First-principles data

compound & symmetry & system & method & remark & result & experiment \\
\hline
Pr2MnTiO6 & Fm-3m & - & r2SCAN & not the ground state & magnetic moment 0.65 μB/atom & - \\
TiCu & R-3m & - & PBEsol & - & volumetric mass density 6.694 g cm⁻³; mean nearest-neighbour distance 2.657 Å; lattice parameter a 2.657 Å; c lattice constant 13.56 Å; average distance from the Cu site to its 12 nearest neighbors 2.694 Å & TiCu (amorphous): density = 6.25 g/cm³ \\
TlAlPAs & P3m1 & - & RPBE & - & K_0 51 GPa & - \\
6H-SiC & - & - & r2SCAN & - & lattice parameter a 3.078 Å; c lattice constant 15.10 Å; volumetric mass density 3.224 g cm⁻³; mean nearest-neighbour distance 1.885 Å; closest interatomic contact involving silicon 1.884 Å & a = 3.08, c = 15.12 Å (6H, 298 K), density = 3.2 g/cm³ (α (6H)) \\
InGaAsSb & Pmm2 & +2.4% uniaxial strain along [100] & LDA & - & E_strain 3.694 meV/atom; stress along the uniaxial loading direction (positive for tension) 1.686 GPa & - \\
AuCuSn2 & P-3m1 & +0.75% uniaxial strain along [1-100] & PBE & - & mean strain normal to the load axis -0.310 % & - \\
BiMnO2S & P4mm & on the lattice of BiCoO2S & r2SCAN+rVV10 & - & magnetic moment 0.80 μB/atom & - \\
Tb2Fe15Ga2C3 & R-3m & - & PBE & - & V/N 12.4 Å^3/atom & - \\
In3Ga2AlAs6 & Cm & - & HSEsol & - & theoretical smallest direct gap 0.760 eV & - \\
Mg3Sb & Pm-3m & - & LDA & - & ν_VRH 0.318; speed of sound (longitudinal, polycrystalline) 4.424 km/s; transverse sound velocity v_t of the polycrystalline aggregate 2.283 km/s; elastic-constant Debye temperature T_D 273.7 K & - \\
Ca2TiMnO6 & P4/mmm & at 8 GPa & revPBE & not the ground state & maximum atom-resolved spin moment 2.470 μ_B & - \\
TaHfC2 & P-6m2 & - & PBE & - & V/N 13.9 Å^3/atom & - \\
MnFeNi & Imm2 & +2.4% biaxial strain in the (001) plane, other dimensions held & PBEsol & doubtful: the average over energy may be far from the value at the Fermi level itself, and can even change the other way & density of electronic states g(E) within roughly 0.2 eV on either side of the Fermi level 1.555 states/eV per atom & - \\
WTiS3Se & Cm & - & PBE+D3(BJ) & - & V/N 18.1 Å^3/atom & - \\
Nd2O2Se & P-3m1 & - & PBEsol & - & V/N 18.4 Å^3/atom & volume = 19.12 Å³/atom (diffraction) \\
ordered Ba0.5Sr0.5Zr0.5Ti0.5O3 & F-43m & - & PBEsol & - & heat of formation -3.31 eV atom⁻¹ & - \\
VSnSe4 & - & sheet, -2% uniaxial strain in its plane, at right angles to a shortest lattice vector & WC & - & vacuum work function 5.59 eV & - \\
Pt3SSe5 & - & sheet, on the lattice of Sn3SSe5 & PBE & - & directionally averaged hole effective mass (harmonic mean) 0.828 mₑ & - \\
MgAl2TiO6 & R-3 & - & PBEsol & - & directionally averaged hole effective mass (harmonic mean) 0.914 mₑ & - \\
ScGaGeO & R-3m & - & r2SCAN & - & heat of formation -1.41 eV atom⁻¹ & - \\
Si3CGe2 & P3m1 & +0.75% biaxial strain in the (0001) plane & LDA & doubtful & density of electronic states g(E) within roughly 0.2 eV on either side of the Fermi level 0.127 states/eV per atom & - \\
AgBiO2 & R-3m & - & HSE06@PBE & - & theoretical band gap E_g 1.92 eV & - \\
Fe5CdO8 & F-43m & - & LAK & - & theoretical band gap E_g 0.00 eV & - \\
CoAu3Cu2Sn6 & P-3m1 & - & MACE-MPA-0 (machine-learned potential) & - & heat of formation -0.10 eV atom⁻¹ & - \\
Mg6S5Se & P3m1 & -1% biaxial strain in the (10-10) plane & PBEsol & - & V/N 22.9 Å^3/atom & - \\
Au2NiIn & Pmmm & - & PBEsol & - & theoretical band gap E_g 0.00 eV & - \\
spinel GeFe2O4 & - & - & PBE & - & heat of formation -1.23 eV atom⁻¹ & - \\
ordered Hf0.875Zr0.125C & C2/m & - & PBE & - & d_min(Zr–first shell) 2.332 Å; largest Zr–ligand distance in the first coordination shell 2.341 Å & - \\
Cu2HgSiTe4 & Aem2 & - & PBE0 & doubtful: it includes the strain energy of another functional's geometry & energy difference ΔE with respect to the I-42m ordered configuration 24.71 meV/atom & - \\
Ge3C & P3m1 & - & PBE & - & V/N 17.8 Å^3/atom & - \\
w-AlN & - & - & PBE & without LO-TO splitting & highest Γ-point phonon frequency 705 cm^-1 & AlN (F-43m): highest zone-centre phonon = 646 cm⁻¹ (film, infrared spectroscopic ellipsometry) \\
Ru9Pt & P-6m2 & at 4.5 GPa & SCAN & - & density of electronic states g(E) within roughly 0.2 eV on either side of the Fermi level 0.799 states/eV per atom & - \\